Ni3Hf2Si4 [Cmce, orthorhombic] by optB88-vdW -> density of states within about 0.4 eV of the Fermi level 0.407 states/eV per atom
NaPdIn [F-43m], at 1.5 GPa by LDA -> volume 21 Å³ per atom
Al4Te2SeS [P3m1, trigonal] by PBE+D3(BJ) -> formation energy -0.5 eV per atom
As3Sb [Pm, monoclinic], -1.6% [001] uniaxial strain by PBEsol+D3(BJ) -> energy relative to the unstrained cell 2.960 meV/atom, uniaxial stress, positive in tension -2.771 GPa
SnHgSe2 [P-4m2] by LDA -> volume 32 Å³ per atom
Mg2STe [P3m1, trigonal] by HSE06 -> calculated smallest direct gap 2.388 eV
PdSb2 [Pa-3] by GGA-PBE -> lattice constant a 6.562 Å, density 8.224 g/cm³, mean distance to the nearest neighbour 2.717 Å [lab value: a = 6.45 Å (C2 (pyrite type), diffraction), density 8.625 g/cm³ (pyrite, 298 K)]
stannic oxide [P3221, trigonal] by GGA-PBE -> density 4.550 g/cm³, mean distance to the nearest neighbour 1.971 Å, lattice constant a 5.464 Å, lattice constant c 6.382 Å, shortest distance from Sn to another atom 1.971 Å [lab value: SnO2 (P42/mnm): density 6.99 g/cm³]
Bi2Ca4O [I4/mmm, tetragonal] by r²SCAN -> calculated band gap 1.2 eV
K2PbClF6 [Fm-3m], at 0.5 GPa by rev-vdW-DF2 -> volume 21 Å³ per atom
NiMnMg4 [P6222, hexagonal] by GGA-PBE -> volume 18 Å³ per atom
PtLi2 [P6/mmm, hexagonal] by GGA-PBEsol -> density 8.818 g/cm³, mean distance to the nearest neighbour 2.477 Å, lattice constant a 4.143 Å, lattice constant c 2.647 Å, mean distance from the Pt site to its 14 nearest neighbours 2.721 Å [lab value: a = 4.186, c = 2.661 Å (diffraction)]
Co2RuMnSi2 [P-3m1, trigonal] by GGA-PBE -> net magnetic moment 0.8 μB per atom
AlNi2Ag [P3m1, trigonal], under biaxial strain of -1.2% in the (10-10) plane by GGA-PBE -> volume 13 Å³ per atom
TaTi3Si4 [Pmmm], -2.4% biaxial strain in the (100) plane by LDA -> lattice constant a 3.621 Å, lattice constant b 4.174 Å, lattice constant c 7.347 Å, density 6.534 g/cm³, mean distance to the nearest neighbour 2.569 Å, shortest distance from Ta to its first shell of neighbours 2.609 Å
Sc2Bi2Se3TeS2, free-standing 2D crystal by GGA-PBE (remark: doubtful) -> electron affinity 4.9 eV